Calculated properties

Q: What does OFR2 give for HfTiNbN3 [I4mm, No. 107]?
A: The volume per atom is 10.6 Å³ per atom.

Task: estimate the r2SCAN+D3(BJ) result for BiSbS3 [Pmn21, No. 31].
Answer: enthalpy of formation -0.45 eV/atom

Task: estimate the GGA-PBEsol result for Zr2Zn3Ge [Pmm2, No. 25] (remark: without LO-TO splitting).
Answer: highest phonon wavenumber at q = 0 (without LO–TO splitting) 275 cm^-1

Q: What does GGA-PBEsol give for Rb2MnCl5Br [I4mm, No. 107] (remark: doubtful)?
A: The direction-averaged hole mass m_h (harmonic mean) is 1.187 m_e.

Task: estimate the DD-RSH-CAM+SOC result for Na2Li2CaP2 [R-3m, No. 166] (same cell size and shape as Na2Li2SrP2).
Answer: calculated lowest direct bandgap 1.847 eV

Task: estimate the GGA-PBEsol result for Ge4RuP4 [P1, No. 1] (+3% biaxial (001) strain at constant perpendicular cell length).
Answer: softest optical mode frequency at q = 0 (negative if unstable) 125.7 cm^-1

In the lab, unstrained CeO2 (fluorite, Fm-3m) shows a highest zone-centre phonon of 465 cm⁻¹.
Q: What does r²SCAN give for ceria (CeO2) (+1.5% uniaxial deformation along [001]) (remark: without LO-TO splitting)?
A: The highest phonon wavenumber at q = 0 (without LO–TO splitting) is 438 cm^-1.

Task: estimate the sX-LDA result for Rb2AgZrOF5 [I4mm, No. 107].
Answer: calculated lowest direct bandgap 5.425 eV

Q: What does MACE-MPA-0 (machine-learned potential) give for ZrMn2B4 [Imm2] (remark: doubtful: it relaxed to a cell whose proportions differ from the given one's by over 8%)?
A: The G_Hill is 141.2 GPa, the Young's modulus (Voigt–Reuss–Hill average) is 353.2 GPa, the ω_max(Γ) of the simulation cell is 962.2 cm^-1, the mixing enthalpy with respect to Immm Zr3B4 and Immm Mn3B4 is 91.34 meV atom⁻¹, the ν (Hill average) is 0.250 and the speed of sound (longitudinal, polycrystalline) is 8.190 km/s.

Q: What does rVV10 give for ZnSn3O4 [Pmm2, No. 25]?
A: The calculated electronic band gap is 0.71 eV.

Q: What does rVV10 give for Ga6Se5S [P3m1, No. 156] (under an applied pressure of 6 GPa)?
A: The volume per atom is 22.1 Å³ per atom.

Task: estimate the r²SCAN result for LaAgSi [I41md, No. 109] ((001) in-plane biaxial strain of +2.4%).
Answer: length of lattice vector a 4.427 Å, c 15.00 Å, density 6.212 g/cm³, mean nearest-neighbor separation 2.786 Å, shortest La–X distance (X in the first shell) 3.308 Å and distance from lanthanum to the furthest atom in its first coordination sphere 3.386 Å

Task: estimate the r²SCAN result for NbRe4 [I4/mmm, No. 139].
Answer: average DOS within approximately ±0.2 eV of the Fermi level 0.853 states/eV per atom, direction-averaged ω_p 7.714 eV, ab-plane unscreened plasma frequency 8.044 eV, Drude plasma energy ħω_p along the c axis 7.007 eV, ρ_0λ averaged over transport directions 5.711 10⁻¹⁶ Ω m² and product of resistivity and electron mean free path in the ab plane 5.170 10⁻¹⁶ Ω m²

Task: estimate the HSE result for La2Fe2Si2C [C2/m, No. 12].
Answer: average DOS within approximately ±0.4 eV of the Fermi level 0.303 states/eV per atom and ω_max(Γ) of the simulation cell 802.2 cm^-1

Task: estimate the GGA-PBEsol result for Sc3Ru2Al [P4/mmm, No. 123].
Answer: bulk modulus B_0 120 GPa

Task: estimate the SevenNet-0 (machine-learned potential) result for Sc6Pd3Li2Ag [Immm].
Answer: v_t (polycrystal) 1.288 km/s and elastic Debye temperature θ_D 163.7 K